DFT results

stannite Cu2CdGeSe4 (space group I-42m), +1.6% uniaxial strain along [100]; PBEsol+D3; computed band gap: 0.00 eV; vs expt.: unstrained Cu2CdGeSe4 (tetragonal stannite, I-42m): band gap 1.2 eV (single crystal, 300 K, optical absorption)